rev-vdW-DF2 gives BrSbSe (R3m) an average volume per atom of 30 Å^3/atom.

r2SCAN meta-GGA predicts that CdO (I4/m) (+3.6% uniaxial strain parallel to [100]) has an average volume per atom of 19 Å^3/atom. Experiment gives unstrained CdO (Fm-3m) a volume of 12.94 Å³/atom (diffraction).

HSE06 hybrid DFT predicts that AlO6Pb2Ta (Fm-3m) has an average volume per atom of 12 Å^3/atom.

r2SCAN meta-GGA gives BaCdSb2Sr (Cmc21) an average volume per atom of 36 Å^3/atom.